Task: estimate the PBEsol+D3 result for rhombohedral CsTbS<sub>2</sub> in R-3m, No. 166.
Answer: net moment 1.50 μB per atom

Task: estimate the PBEsol+SOC result for MgHfZr in P2/m (1 + 1 superlattice).
Answer: calculated band gap 0.00 eV

Task: estimate the HSE06 result for rhombohedral Cu<sub>2</sub>SiGeAs<sub>2</sub>Te<sub>2</sub> in R3m, No. 160 (2 + 2 superlattice).
Answer: density of states within about 0.4 eV of the Fermi level 0.174 states/eV per atom

Task: estimate the HSE12s result for an ultrathin sheet of Sb<sub>2</sub>S<sub>2</sub>Te (two layers, turned 180°, S over S).
Answer: calculated smallest direct gap 1.496 eV

Task: estimate the PBEsol result for tetragonal HfVFeNi in P4mm, No. 99.
Answer: energy of formation -0.23 eV per atom

Task: estimate the PBEsol+SOC result for tetragonal CoNi in P4/mmm, No. 123 (3 + 3 superlattice).
Answer: density of states within about 0.4 eV of the Fermi level 1.251 states/eV per atom, largest spin moment on one atom 1.631 μB and largest orbital moment on one atom, in size 0.070 μB
In experiments on CoNi (alloy, Fm-3m), the ordered moment is 1.8 μB (for Co, neutron diffuse scattering).

Q: What does r2SCAN+rVV10 give for Sr3Pb3N2Bi2 in P-6m2 (1 + 1 superlattice)?
A: The volume is 27.4 Å³ per atom.

Task: estimate the LDA result for monoclinic Zn<sub>2</sub>C<sub>3</sub> in C2/m, No. 12.
Answer: mean electron mass 0.85 electron masses

Q: What does HSE12 give for A15 V<sub>3</sub>Pd in Pm-3n, No. 223?
A: The calculated band gap is 0.00 eV.
Measurements on it find a band gap of 0 eV (A15, a metal, no gap).

Task: estimate the r2SCAN+SOC result for cubic Ru<sub>2</sub>NiAl in Fm-3m, No. 225.
Answer: density of states within about 0.4 eV of the Fermi level 0.976 states/eV per atom

Task: estimate the PET-OMat-S+D3(BJ) (machine-learned potential) result for monoclinic Cu2GeS3 in Cc.
Answer: energy of formation -0.39 eV per atom
When Cu2GeS3 (Cc) is measured, the formation enthalpy is -213.7 kJ/mol, or -0.3691 eV/atom (298 K, EMF with Cu4RbCl3I2 solid electrolyte).

Task: estimate the SevenNet-0 (machine-learned potential) result for orthorhombic PtGe<sub>2</sub> in Pnnm, No. 58.
Answer: volume 18.4 Å³ per atom
As measured, it has a volume of 17.39 Å³/atom (diffraction).